- Ta2 Ti1 W3(100) surface [P2/m], 8.4 Å thick: DFT-PBEsol electron work function 3.96 eV
- Au1 In1 O2(10-10) surface [R-3m], 5.7 Å thick: DFT-PBEsol electron work function 5.76 eV
- AgSe [F-43m], (110) surface, 10.5 Å film: revPBE+D3(BJ) electron work function 5.80 eV
- Ga1 P1 Ru2(100) surface [P2_1], 9.5 Å thick: LAK electron work function 4.51 eV
- B2 Co1 W2(100) surface [Immm], 4.7 Å thick: DFT (LDA) electron work function 4.89 eV
- Sn3CGe2 [P3m1], (11-20) surface, 6.1 Å film: DFT (LDA) electron work function 4.77 eV
- Hf1 N2 Ti1(010) surface [Pmmn], 4.4 Å thick: r2SCAN+rVV10 electron work function 2.83 eV
- Mo2 W1(001) surface [Cmcm], 8.9 Å thick: DFT-PBEsol electron work function 4.79 eV
- Au1 Pd1 Sn2, (11-20) thin film, approximately 8 Å thick, with In on the outermost Sn sites: DFT-r2SCAN electron work function 4.23 eV
- NbSSe [R3m], sheet, 4 layers: PBE+D3(BJ) (remark: doubtful) electron work function 5.85 eV
- PdNiSi2 [Pmc21], (010) surface, 11.7 Å film: DFT-PBE electron work function 4.22 eV
- FePtNi [Imm2], (100) surface, 5.4 Å film: DFT-PBE electron work function 4.57 eV
- CaF2-type cobalt disilicide(111) surface, 15.3 Å thick: RPBE electron work function 5.00 eV [experiment: CoSi2 (Fm-3m): work function 4.4 eV]
- RbFe2Bi2 [I4/mmm], (101) surface, 7.0 Å film: DFT-PBEsol electron work function 3.12 eV
- Ag2 Ge1 Li1(110) surface [Fm-3m], 6.8 Å thick: DFT-PBE electron work function 4.18 eV
- Mo1 S4 Ta1, freestanding sheet: DFT-PBEsol electron work function 5.98 eV
- WTiO4 [I-4m2], (100) surface, 7.9 Å film: PBEsol+U electron work function 3.88 eV
- Co1 Ge1 Ni1 Si1(001) surface [P2_1/m], 5.9 Å thick: DFT-PBEsol electron work function 4.36 eV
- cobalt metal(110) surface [Fm-3m], 7.3 Å thick: DFT-PBEsol electron work function 4.49 eV [experiment: Co (fcc, Fm-3m): work function 5 eV]
- PdAu, (001) film, about 12 Å thick ({111} on the underlying cubic axes), with Ni for the outermost Pd: DFT-PBEsol electron work function 5.26 eV
- La2Ni2In [P4/mbm], (100) surface, 11.3 Å film: DFT-r2SCAN electron work function 2.56 eV
- ZrGe [Fm-3m], (001) surface, 5.4 Å film: DFT-PBE electron work function 4.30 eV
- Hf1 Ni1 Si2(100) surface [Pmn2_1], 5.7 Å thick: DFT-PBEsol electron work function 4.31 eV
- Sn2H, sheet, with Cl for the outermost H: PBE+D3(BJ) (remark: doubtful) electron work function 6.28 eV
- bcc elemental iron(111) surface, 4.1 Å thick: DFT-PBEsol electron work function 3.95 eV [experiment: work function 4.81 eV ((111) face)]
- B2 AgCd(110) surface, 7.0 Å thick: PW91 electron work function 4.25 eV
- Al1 Ir1, (110) thin film, approximately 11 Å thick, with Zr on the outermost Al sites: DFT-r2SCAN electron work function 3.89 eV
- RuRhGa2 [Fm-3m], (110) surface, 10.6 Å film: WC electron work function 4.81 eV
- palladium, (001) thin film, approximately 10 Å thick, with Co on the outermost Pd sites: DFT-PBEsol electron work function 4.54 eV
- MnP-type platinum monosilicide(010) surface, 9.0 Å thick: DFT-PBEsol electron work function 5.03 eV [experiment: PtSi (Pnma): work function 5.4 eV (300 K)]
- Li3InGa [R3m], (11-20) surface, 11.5 Å film: DFT-PBE electron work function 3.88 eV
- radium, (110) thin film, approximately 11 Å thick, with Mo on the outermost Ra sites: rev-vdW-DF2 electron work function 3.96 eV